With vdW-DF-cx, we obtain for Ge2C [I-4m2] a volume of 16 Å³/atom.

With MEAM (force field), we obtain for MnCoNi6 [Pmm2] a bulk modulus of 187 GPa.

In the lab, unstrained Na2HgO2 (I4/mmm) shows a volume of 15.49 Å³/atom (diffraction). With LDA, we obtain for sodium mercury oxide (Na2HgO2) [I4/mmm] ((001)-plane biaxial strain: +2.4%) a volume of 15 Å³/atom.

With PBE, we obtain for In2AlSbAs2 [I-4m2] (-3% biaxial (001) strain at constant perpendicular cell length) an energy relative to the unstrained cell of 19.76 meV/atom and a mean in-plane stress, positive in tension of -3.807 GPa.

Calculations on Ba2STe [R-3m] ((0001)-plane biaxial strain: +0.75%) with HSE06@PBE yield a theoretical band gap of 2.4 eV.

Calculations on Ge2SbGaTe5 [P3m1] ((0001)-plane biaxial strain: +1%) with PBE+rVV10L yield a volume of 29 Å³/atom.

With PBE, we obtain for cesium sodium chromium fluoride (Cs2NaCrF6) [Fm-3m] a net magnetic moment of 0.3 μB/atom.

With PBEsol, we obtain for CdHgSSe [R3m] (-0.5% axial strain in the [0001] direction) an energy relative to the unstrained cell of 0.162 meV/atom and a uniaxial stress, positive in tension of -0.310 GPa.

Calculations on SnSbF [P-6m2] with optB88-vdW yield a density of states within about 0.2 eV of the Fermi level of 0.577 states/eV per atom.

Calculations on silver indium tin antimonide (Ag4In2SnSb) [Pmm2] (pressure: 6 GPa) with LAK yield a density of states within about 0.2 eV of the Fermi level of 0.377 states/eV per atom.

With PBEsol, we obtain for CdHfAs2O8 [I-4m2] a volume of 12 Å³/atom.

Measurements on unstrained ZnO (wurtzite, P63mc) find a hole mass of 0.59 m_e. Calculations on B3 ZnO (under +3.6% shear between [001] and [110]) with r2SCAN yield a hole mass (harmonic mean over directions) of 0.560 m_e, an energy relative to the unstrained cell of 3.295 meV/atom and a shear stress of 2.383 GPa.

Calculations on intermetallic CoPdMn [I4mm] with MACE-MPA-0 (machine-learned potential) (remark: not the ground state; doubtful: it relaxed to a cell whose proportions differ from the given one's by over 8%) yield a formation energy of 0.0 eV/atom.

With PBEsol, we obtain for HfGeW2O10 [Pmm2] (-2% biaxial strain in the (001) plane) a longest distance from Ge to its first shell of neighbours of 1.933 Å and a strain normal to the (001) plane of 1.130 %.

In experiments on unstrained LaPd5 (P6/mmm), the volume is 17.97 Å³/atom (diffraction). With PBE, we obtain for intermetallic LaPd5 [P6/mmm] ((0001)-plane biaxial strain: +3%) a volume of 19 Å³/atom.

With PBE, we obtain for InGaAsSb [P3m1] a formation energy of -0.2 eV/atom.

Calculations on scandium indium nitride (Sc2InN3) [Immm] (under +6.75% shear between [100] and [010]) with LDA (remark: without LO-TO splitting) yield a highest zone-center phonon frequency of 562 cm-1.

With r2SCAN, we obtain for Mn2Co3O8 [Cmce] a net magnetic moment of 0.5 μB/atom.

Calculations on tungsten molybdenum nitride (WMoN2) [C2/m] (-0.5% axial strain in the [010] direction) with PBE yield a longest distance from W to its first shell of neighbours of 2.197 Å and a mean transverse strain of 0.126 %.

Calculations on Cd7S2Se5 [Immm] (Immm chemical order, 48% hetero-pairs) with PBE yield a volume of 23 Å³/atom.

With PET-OMat-S (machine-learned potential), we obtain for MgZn2-type ScOs2 (+1% axial strain in the [1-100] direction) an energy relative to the unstrained cell of 0.843 meV/atom and a uniaxial stress, positive in tension of 1.591 GPa.

With MACE-MPA-0 (machine-learned potential), we obtain for aluminum gallium nitride (Al2GaN3) [P3m1] a formation energy of -1.1 eV/atom.

With PBE, we obtain for K2BiSbO6 [R3] ((10-10)-plane biaxial strain: -1.5%) a lattice constant c of 18.28 Å, a density of 5.023 g/cm³, a mean distance to the nearest neighbour of 2.161 Å, a shortest distance from Bi to its first shell of neighbours of 2.135 Å, a longest distance from Bi to its first shell of neighbours of 2.171 Å and a strain normal to the (10-10) plane of 1.027 %.

With PET-OMat-S (machine-learned potential), we obtain for Sn2GeSeTe2 [P-3m1] a formation energy of -0.3 eV/atom.